Simulation summary

Formula & Symmetry & Case & Method & Result & observed \\
\hline
AgSO$_{4}$ & I$\bar{4}$, tetragonal & - & DFT (r2SCAN) & lattice parameter along the a axis 5.892 Å; cell parameter along the c axis 4.683 Å & - \\
Sr$_{6}$NbO$_{8}$ & Fm$\bar{3}$m, cubic & - & DFT (r2SCAN) & lattice parameter along the a axis 10.11 Å & - \\
Sr$_{2}$Pd$_{4}$GeAs$_{3}$ & C222, orthorhombic & - & DFT (r2SCAN) & lattice parameter along the a axis 6.232 Å; cell parameter along the b axis 6.235 Å; cell parameter along the c axis 10.23 Å & - \\
Si$_{4}$C$_{3}$Ge & Pmn2$_{1}$, orthorhombic & B substituting for C (site 1 of 3), 1 in 12 & DFT (r2SCAN) & lattice parameter along the a axis 3.212 Å; cell parameter along the b axis 5.779 Å; cell parameter along the c axis 10.91 Å; average distance from the impurity site to the 4 nearest atoms 1.942 Å; relative change in mean atomic volume 1.063 % & - \\
Rb$_{2}$CaCdF$_{6}$ & Fm$\bar{3}$m, cubic & - & DFT (r2SCAN) & lattice parameter along the a axis 8.862 Å & - \\
LTO La$_{2}$NiO$_{4}$ & - & - & DFT-PBEsol & lattice parameter along the a axis 5.302 Å; cell parameter along the b axis 12.77 Å; cell parameter along the c axis 5.355 Å; density 7.339 g/cm³; ⟨d$_{NN}$⟩ 2.136 Å; average distance d$_{avg}$ from Ni to the 4 nearest atoms 1.885 Å & a = 5.462, b = 12.561, c = 5.497 Å (diffraction, on the paper's own axes); La2NiO4 (Fmmm): density = 7.02 g/cm³ (powder, 298 K, from literature cell parameters, X-ray density) \\
InAl$_{7}$N$_{8}$ & Pm, monoclinic & Si substituting for N (site 5 of 8), 1 in 16 & DFT (r2SCAN) & lattice parameter along the a axis 5.581 Å; cell parameter along the b axis 3.200 Å; cell parameter along the c axis 10.42 Å; average distance from the impurity site to the 4 nearest atoms 2.234 Å; relative change in mean atomic volume 5.761 % & - \\
Cu$_{2}$CdGeS$_{2}$Se$_{2}$ & Fmm2, orthorhombic & - & hybrid DFT (HSE06) & lattice parameter along the a axis 7.966 Å; cell parameter along the b axis 8.029 Å; cell parameter along the c axis 10.88 Å; density 5.101 g/cm³; ⟨d$_{NN}$⟩ 2.342 Å; average distance d$_{avg}$ from Cu to the 4 nearest atoms 2.388 Å & - \\
Fe$_{5}$Co$_{2}$Ni$_{5}$ & C2/m, monoclinic & - & DFT-PBEsol & lattice parameter along the a axis 10.54 Å; cell parameter along the b axis 3.545 Å; cell parameter along the c axis 7.712 Å; density 8.884 g/cm³; ⟨d$_{NN}$⟩ 2.438 Å; β (conventional cell) 116.4 degrees & - \\
K2NbCl6 & P-3m1 & - & DFT (r2SCAN) & lattice parameter along the a axis 6.924 Å; cell parameter along the c axis 5.796 Å; density 2.649 g/cm³; ⟨d$_{NN}$⟩ 2.638 Å; min. internuclear distance 2.414 Å & - \\
In$_{2}$S$_{3}$ & P1, triclinic & - & rVV10 & lattice parameter along the a axis 3.856 Å; cell parameter along the b axis 3.918 Å; cell parameter along the c axis 9.236 Å & - \\
Pt$_{3}$Al & I4/mcm, tetragonal & W substituting for Al, 1 in 8 & DFT (r2SCAN) & lattice parameter along the a axis 5.508 Å; cell parameter along the c axis 7.812 Å; average distance from the impurity site to the 12 nearest atoms 2.738 Å; relative change in mean atomic volume 0.391 % & - \\
Hf$_{3}$Zr$_{2}$Se$_{6}$Te$_{4}$ & P3m1, trigonal & Sn substituting for Zr (site 1 of 2), 1 in 6 & r2SCAN+D3(BJ) & lattice parameter along the a axis 3.853 Å; cell parameter along the c axis 32.29 Å; average distance from the impurity site to the 6 nearest atoms 2.848 Å; relative change in mean atomic volume 0.892 % & - \\
Mg$_{3}$YSc$_{3}$ & P6$_{3}$/m, hexagonal & - & DFT (r2SCAN) & lattice parameter along the a axis 8.804 Å; cell parameter along the c axis 5.258 Å; density 2.792 g/cm³; ⟨d$_{NN}$⟩ 3.178 Å; min. internuclear distance 3.163 Å & - \\
Y8GaAl2 & P-1 & - & DFT (r2SCAN) & lattice parameter along the a axis 5.047 Å; cell parameter along the b axis 6.717 Å; cell parameter along the c axis 9.768 Å & - \\
Ba2VS4 & P21/m & - & DFT (r2SCAN) & lattice parameter along the a axis 6.849 Å; cell parameter along the b axis 6.690 Å; cell parameter along the c axis 8.978 Å & - \\
KBa$_{2}$BiO & P2/m, monoclinic & Cl substituting for O, 1 in 6 & DFT (r2SCAN) & lattice parameter along the a axis 5.383 Å; cell parameter along the b axis 5.532 Å; cell parameter along the c axis 5.519 Å; average distance from the impurity site to the 6 nearest atoms 3.004 Å; relative change in mean atomic volume 4.370 % & - \\
K$_{2}$LiGaAs$_{2}$ & Cmce, orthorhombic & Cd substituting for Ga, 1 in 4 & DFT (r2SCAN) & lattice parameter along the a axis 12.54 Å; cell parameter along the b axis 15.46 Å; cell parameter along the c axis 6.242 Å; average distance from the impurity site to the 4 nearest atoms 2.726 Å; relative change in mean atomic volume 1.863 % & - \\
L12 Pt3Sn & Pm-3m & Zn substituting for Pt, 1 in 24 & DFT (r2SCAN) & lattice parameter along the a axis 4.024 Å; average distance from the impurity site to the 12 nearest atoms 2.816 Å; relative change in mean atomic volume -0.079 % & - \\
Au$_{3}$Cu & Pmmn, orthorhombic & Hg substituting for Au (site 2 of 2), 1 in 24 & DFT (r2SCAN) & lattice parameter along the a axis 4.688 Å; cell parameter along the b axis 5.652 Å; cell parameter along the c axis 4.913 Å; average distance from the impurity site to the 12 nearest atoms 2.877 Å; relative change in mean atomic volume 0.644 % & - \\
RhAlCl6 & - & sheet & DFT (r2SCAN) & lattice parameter along the a axis 5.977 Å; out-of-plane distance between the outermost atoms 2.643 Å & - \\
Zr$_{3}$In & P6$_{3}$/mmc, hexagonal & - & DFT (r2SCAN) & lattice parameter along the a axis 6.310 Å; cell parameter along the c axis 10.36 Å & - \\
MoSTe & P3m1, trigonal & Se substituting for S (site 1 of 3), 1 in 12 & r2SCAN+D3(BJ) & lattice parameter along the a axis 3.350 Å; cell parameter along the c axis 19.99 Å; average distance from the impurity site to the 3 nearest atoms 2.559 Å; relative change in mean atomic volume 0.698 % & - \\
Cd$_{2}$AlBiO$_{6}$ & R3, rhombohedral & - & DFT (r2SCAN) & lattice parameter along the a axis 5.357 Å; cell parameter along the c axis 14.99 Å & - \\
theta-Al$_{2}$O$_{3}$ & C2/m, monoclinic & - & hybrid DFT (HSE06) & lattice parameter along the a axis 11.80 Å; cell parameter along the b axis 2.908 Å; cell parameter along the c axis 5.614 Å & a = 11.854, b = 2.904, c = 5.622 Å (neutron powder diffraction, on the paper's own axes) \\
In3GaP2As2 & R3m & Sb substituting for As (site 3 of 4), 1 in 12 & DFT (r2SCAN) & lattice parameter along the a axis 4.181 Å; cell parameter along the c axis 82.24 Å; average distance from the impurity site to the 4 nearest atoms 2.698 Å; relative change in mean atomic volume 0.991 % & - \\
Al3GaInN5 & No. 8 & O_{N} center (next to 2 Al, 1 Ga and 1 In), 1 of 15 replaced & DFT (r2SCAN) & lattice parameter along the a axis 10.65 Å; cell parameter along the b axis 3.184 Å; cell parameter along the c axis 7.864 Å; average distance from the impurity site to the 4 nearest atoms 2.052 Å; relative change in mean atomic volume 0.855 % & - \\
γ-InSe & R3m, rhombohedral & B substituting for Se (site 1 of 2), 1 in 14 & r2SCAN+D3(BJ) & lattice parameter along the a axis 4.051 Å; cell parameter along the c axis 24.56 Å; average distance from the impurity site to the 3 nearest atoms 2.231 Å; relative change in mean atomic volume -1.935 % & - \\
M-fergusonite LuNbO$_{4}$ & - & Sb substituting for Nb, 1 in 4 & DFT-PBEsol & lattice parameter along the a axis 6.938 Å; cell parameter along the b axis 10.78 Å; cell parameter along the c axis 5.027 Å; average distance from the impurity site to the 4 nearest atoms 1.934 Å; relative change in mean atomic volume 0.332 % & - \\
gamma′-TaCo$_{3}$ & - & vanadium substituting for Ta, 1 in 8 & DFT (r2SCAN) & lattice parameter along the a axis 3.586 Å; average distance from the impurity site to the 12 nearest atoms 2.489 Å; relative change in mean atomic volume -1.186 % & - \\
Cs$_{2}$AgPbCl$_{6}$ & I4/m, tetragonal & - & DFT-PBEsol & lattice parameter along the a axis 7.505 Å; cell parameter along the c axis 10.57 Å & - \\
M-type GdTaO$_{4}$ & C2/c, monoclinic & - & DFT-PBEsol & lattice parameter along the a axis 6.993 Å; cell parameter along the b axis 11.01 Å; cell parameter along the c axis 5.063 Å; β (conventional cell) 130.1 degrees & b = 11.07 Å (on the paper's own axes) \\